Simulation summary

Task: estimate the AM05 result for titanium-site vanadium (site 2 of 2) in orthorhombic lanthanum dititanate (space group Cmc2_1, #36) (1 in 8).
Answer: net spin moment of the cell 1 μB and largest spin moment on one atom 0.828 μB

Q: What does DFT-PBE give for Sr5Ca3 (space group I4/mmm)?
A: The bulk modulus is 13 GPa.

Task: estimate the DFT-PBE result for the (11-20) surface plane of Ti2PBr (space group P-6m2, #187) (10.1 Å film).
Answer: density of states within about 0.2 eV of the Fermi level 0.857 states/eV per atom

Task: estimate the PET-MAD-S 1.6 (machine-learned potential) result for a neutral missing germanium atom (next to 4 Ge) in Ge3Si (space group Imm2, #44) (32-atom cell, Ge-rich).
Answer: defect formation energy 2.67 eV

Q: What does DFT-r2SCAN give for the (010) surface plane of Sn3SiGe2C6 (space group Cm, #8) (15.3 Å film)?
A: The electron affinity is 4.50 eV.

Q: What does DFT-HSE06 give for InGaAl2Se6 (space group Pm, #6)?
A: The calculated band gap is 1.79 eV.

Q: What does RPBE give for a neutral missing bismuth atom (site 1 of 2) in Na2AgBi3S6 (space group P-1, #2) (24-atom cell, from the pure elements) (remark: doubtful: it includes the strain energy of another functional's geometry)?
A: The defect formation energy is 2.75 eV.

Task: estimate the DFT-PBEsol result for scandium-site indium in rock salt scandium nitride (1 in 16).
Answer: lattice constant a 4.485 Å, mean distance from the doped site to its 6 nearest neighbours 2.304 Å and change in volume per atom 0.841 %

Task: estimate the DFT-PBE result for lithium sulfide (space group Immm, #71) (under +3.6% of biaxial strain in the (110) plane).
Answer: lattice constant a 3.996 Å, lattice constant b 4.177 Å and lattice constant c 5.907 Å

Task: estimate the DFT-PBE result for the (100) surface plane of YTeF (space group P4/nmm, #129) (8.1 Å film).
Answer: ionization potential 4.94 eV

Q: What does PW91 give for Heusler FeCo2In (space group Fm-3m)?
A: The net moment is 1.30 μB per atom.

Task: estimate the DFT (LDA) result for the (001) surface plane of rutile-type molybdenum dioxide (5.4 Å film).
Answer: work function 4.41 eV
Experimentally, MoO2 (P21/c) has a work function of 5.9 eV (photoemission spectroscopy).

Q: What does DFT-HSE06 give for a slab model of the (11-20) surface of MgZnSe2 (about 8 Å thick ({110} on the underlying cubic axes), with Te for the outermost Se)?
A: The ionization potential is 6.39 eV.

Task: estimate the MACE-MPA-0+D3(BJ) (machine-learned potential) result for CdMg3O4 (space group Cm, #8).
Answer: energy of formation -2.39 eV per atom

Q: What does PET-MAD-S 1.6+D3(BJ) (machine-learned potential) give for Al2CS (space group P3m1, #156) (remark: without LO-TO splitting)?
A: The top optical phonon is 749 cm⁻¹.

Q: What does DFT-PBE give for a neutral phosphorus-on-tungsten antisite in TaNbWP3 (space group P3m1, #156) (24-atom cell)?
A: The mean outward shift of the defect site's first shell of neighbours is -0.006 Å and the largest shift of a host atom is 0.068 Å.

Task: estimate the Stillinger-Weber (force field) result for Hg4Zn4Se3STe4 (space group Pm, #6).
Answer: volume 27.1 Å³ per atom

Task: estimate the r2SCAN+D3(BJ) result for ScInN2 (space group C2/m, #12).
Answer: volume 11.9 Å³ per atom

Task: estimate the rSCAN result for the (001) surface plane of rock salt aluminum arsenide (space group Fm-3m, #225) (13.1 Å film) (remark: doubtful).
Answer: density of states at the Fermi level 0.366 states/eV per atom

Q: What does DFT-PBEsol give for the (10-10) surface of TiMoN2 (space group P-3m1) (7.4 Å film)?
A: The calculated band gap is 0.00 eV.

Q: What does DFT-PBE give for a neutral missing hafnium atom in LaAgHf2O6 (space group Pmn2_1, #31) (40-atom cell)?
A: The mean outward shift of the defect site's first shell of neighbours is 0.148 Å and the largest shift of a host atom is 1.084 Å.

Task: estimate the DFT-PBEsol result for the (110) surface of zinc-blende GaSb (space group F-43m) (17.3 Å film).
Answer: calculated band gap 0.37 eV
Measurements on bulk GaSb (zinc blende, F-43m) find a band gap of 0.81 eV (0 K, low-temperature photoluminescence).

Q: What does DFT-PBEsol give for the (11-20) surface plane of wurtzite silver bromide (8.7 Å film)?
A: The surface energy is 0.09 J/m².

Task: estimate the SCAN result for Ta3VW2N6 (space group Pmm2, #25).
Answer: density of states within about 0.4 eV of the Fermi level 0.330 states/eV per atom